How well do first-principles methods describe BaZnGaF7 (P21/c)?

### Volume
| source | value | notes |
|---|---|---|
| r2SCAN0 | 12.92 Å³/atom | calculated |
| DFT (r2SCAN) | 13.1 Å³/atom | calculated |
| measured | 13.11 Å³/atom | 295 K, diffraction |